Calculations on rhombohedral SrZrO3 (space group R-3c) with r²SCAN yield a calculated minimum direct band gap of 4.33 eV.
With HSE, we obtain for monoclinic KN2SO2F5 (space group P21/m) a calculated minimum direct band gap of 5.54 eV and a bandgap calculated with spin–orbit coupling (SOC) of 5.49 eV.
Calculations on triclinic C17H14O6 (space group P-1) with HSE yield a calculated minimum direct band gap of 3.05 eV and a bandgap calculated with spin–orbit coupling (SOC) of 3.05 eV.
Calculations on monoclinic Ba2Zn2(PO4)2(TeO3) (space group P21/c) with HSE yield a calculated minimum direct band gap of 5.69 eV, a bandgap calculated with spin–orbit coupling (SOC) of 5.59 eV and a calculated lowest direct bandgap including spin-orbit interaction of 5.65 eV.
With HSE, we obtain for monoclinic GdO(OH) (space group P21/m) a calculated minimum direct band gap of 5.59 eV.
Calculations on rhombohedral TlLa7Cl12 (space group R-3) with r²SCAN+rVV10 yield a calculated minimum direct band gap of 0.09 eV and a bandgap calculated with spin–orbit coupling (SOC) of 0.00 eV.
Calculations on rhombohedral HgMnF6 (space group R-3) with HSE yield a calculated minimum direct band gap of 4.38 eV and a bandgap calculated with spin–orbit coupling (SOC) of 4.28 eV.
With r²SCAN, we obtain for tetragonal MgCdS2 (space group P-4m2) a calculated minimum direct band gap of 2.63 eV.
With HSE, we obtain for trigonal RhSeCl (space group P3m1) a calculated minimum direct band gap of 2.50 eV and a bandgap calculated with spin–orbit coupling (SOC) of 2.15 eV. In experiments on RhSeCl (P63mc), the band gap is 1.4 eV (powder, 295 K, transmission EELS onset).
Calculations on orthorhombic KGdCoO3 (space group Cmcm) with HSE yield a calculated minimum direct band gap of 2.40 eV.
Calculations on Tl2Y2Te3S (space group P3m1) with r²SCAN+rVV10 yield a calculated minimum direct band gap of 2.02 eV and a bandgap calculated with spin–orbit coupling (SOC) of 0.67 eV.
With r²SCAN, we obtain for monoclinic Ca2GeO4 (space group P21/c) a calculated minimum direct band gap of 4.48 eV.
Calculations on rhombohedral Na4SrAs2 (space group R-3m) with HSE yield a calculated minimum direct band gap of 1.16 eV and a bandgap calculated with spin–orbit coupling (SOC) of 1.10 eV.
With r²SCAN, we obtain for monoclinic RbAcW2O8 (space group C2/m) a calculated minimum direct band gap of 4.22 eV and a bandgap calculated with spin–orbit coupling (SOC) of 4.11 eV.
Calculations on orthorhombic Ba3TaP3O (space group Pnma) with HSE yield a calculated minimum direct band gap of 1.78 eV, a bandgap calculated with spin–orbit coupling (SOC) of 1.74 eV and a calculated lowest direct bandgap including spin-orbit interaction of 1.77 eV.
Calculations on tetragonal Mg2IrH5 (space group I4mm) with HSE yield a calculated minimum direct band gap of 3.10 eV, a bandgap calculated with spin–orbit coupling (SOC) of 1.28 eV and a calculated lowest direct bandgap including spin-orbit interaction of 3.02 eV.